DFT results

Task: estimate the DFT-HSE06 result for v$_{\mathrm{B}}^{×}$ in barium cobalt boride (BaCo$_2$B$_2$) [No. 139] (calculated in a cell of 25 atoms).
Answer: density of electronic states g(E) within roughly 0.4 eV on either side of the Fermi level 0.361 states/eV per atom

Task: estimate the HISS result for the (110) surface of HfIrCoAl [F-43m] (4.3 Å film).
Answer: calculated electronic band gap 0.0 eV

Q: What does DFT (LDA) give for v$_{\mathrm{S}}^{×}$ (next to 3 Pb) in lead tin sulfide (PbSnS$_2$) [No. 156] (calculated in a cell of 36 atoms)?
A: The density of electronic states g(E) within roughly 0.4 eV on either side of the Fermi level is 0.154 states/eV per atom.

Task: estimate the DFT-PBEsol result for Y3GaAl3N7 [Cm] (remark: doubtful).
Answer: hole conductivity effective mass (directional harmonic mean) 3.035 m_e

Task: estimate the BLYP result for the (010) surface of magnesium beryllium cadmium telluride (MgBeCd$_2$Te$_4$) [No. 8] (film 11.0 angstroms in thickness).
Answer: EA 3.4 eV

Task: estimate the DFT-PBEsol result for Pb$_{\mathrm{Ti}}$ (site 2 of 3) in HfTi$_3$C$_3$N [No. 160] (16.7% Pb doping).
Answer: density of electronic states g(E) within roughly 0.4 eV on either side of the Fermi level 0.278 states/eV per atom

Q: What does DFT-r2SCAN give for the (101) surface of Nb$_5$SiAs$_2$ [No. 140] (film 11.4 angstroms in thickness)?
A: The work function is 4.0 eV.

Q: What does DFT-PBEsol give for Ba substituting for La in LaRuCo2 [R3m] (1 in 8)?
A: The density of electronic states g(E) within roughly 0.4 eV on either side of the Fermi level is 1.070 states/eV per atom, the spin polarization P close to the Fermi level is -29.08 %, the net spin magnetization integrated over the cell is 18.65 μ_B and the largest single-site spin moment (m$_{max}$) is 1.158 μ_B.

Q: What does DFT-r2SCAN give for Mo$_{\mathrm{Ge}}$ (site 2 of 3) in CaGe$_2$O$_5$ [No. 2] (substituted fraction x = 1/12)?
A: The calculated energy separation between the highest filled and lowest empty states is 1.022 eV.

Task: estimate the DFT-PBEsol result for orthorhombic LaInO3 [Pnma].
Answer: mean atomic volume 14 Å^3/atom
When LaInO3 (Pnma) is measured, the volume is 13.97 Å³/atom (295 K, diffraction).

Task: estimate the BLYP result for Bi$_{\mathrm{Te}}$ in magnesium cadmium telluride (MgCd$_3$Te$_4$) [No. 215] (substituted fraction x = 1/16) (remark: doubtful: the moment doesn't fit the electron count, so bands are partly filled on this k-mesh).
Answer: net spin magnetization integrated over the cell 0.673 μ_B and largest single-site spin moment (m$_{max}$) 0.124 μ_B

Q: What does DFT-HSE06 give for Y4Ni4Ga [C2/m]?
A: The calculated electronic band gap is 0.0 eV.

Q: What does DFT-PBEsol give for the (110) surface of MoNi2Zn [P4/mmm] (11.1 Å film)?
A: The calculated electronic band gap is 0.0 eV.

Q: What does HSEsol give for manganese silicide (Mn$_3$Si$_4$) [No. 139]?
A: The calculated electronic band gap is 0.0 eV.

Q: What does SCAN+rVV10 give for Rb4KF5 [I4/m] (remark: doubtful)?
A: The hole conductivity effective mass (directional harmonic mean) is 3.085 m_e.

Q: What does DFT-PBEsol give for the (10$\bar{1}$0) surface of nickel lead fluoride (NiPbF$_6$) [No. 148] (film 6.0 angstroms in thickness)?
A: The total magnetic moment per atom is 0.2 Bohr magnetons per atom.

Task: estimate the DFT-PBEsol result for the (010) surface of MgZn$_4$Se$_4$Te [No. 44] (film 6.1 angstroms in thickness).
Answer: E$_{surf}$ 0.4 J/m²

Task: estimate the PET-MAD-S 1.6 (machine-learned potential) result for Ti6CuAlGa [P-6].
Answer: shear modulus (VRH average) 58.43 GPa, Young's modulus (Voigt–Reuss–Hill average) 149.6 GPa, frequency of the highest optical mode at Γ in the computed cell 369.2 1/cm, mixing energy relative to Ti$_6$CuGa$_2$ and Ti$_6$CuAl$_2$ in the P$\bar{6}$2m structure -0.374 meV/atom, Poisson's ratio (Voigt–Reuss–Hill average) 0.280 and longitudinal sound velocity v$_l$ (polycrystalline) 6.141 km s⁻¹

Q: What does HISS give for Sr$_2$Rh$_3$PtGa$_4$ intermetallic [No. 115]?
A: The density of electronic states g(E) within roughly 0.4 eV on either side of the Fermi level is 0.299 states/eV per atom.

Q: What does MACE-MPA-0 (machine-learned potential) give for Zr5NbBC4 [C2/m]?
A: The E$_{form}$ is -0.7 eV atom⁻¹.

Q: What does DFT-PBEsol give for HfZrSn intermetallic [No. 129]?
A: The mean atomic volume is 22 Å^3/atom.

Task: estimate the DFT-HSE06 result for Na$_{\mathrm{i}}^{×}$ in MgZn2-type KNa$_2$ (calculated in a cell of 36 atoms).
Answer: density of electronic states g(E) within roughly 0.4 eV on either side of the Fermi level 0.509 states/eV per atom

Q: What does DFT-HSE06 give for Fe$_{\mathrm{Ga}}$ (3-fold site) in strontium gallium nitride (Sr$_6$Ga$_5$N) [No. 167] (substituted fraction x = 1/10)?
A: The net spin magnetization integrated over the cell is 1.475 μ_B and the largest single-site spin moment (m$_{max}$) is 3.034 μ_B.

Task: estimate the rMS-RPBEl result for the (0001) surface of cobalt gallium germanide (Co$_2$GaGe$_2$) [No. 164] (film 4.7 angstroms in thickness) (remark: doubtful: it includes the strain energy of another functional's geometry).
Answer: E$_{surf}$ 1.1 J/m²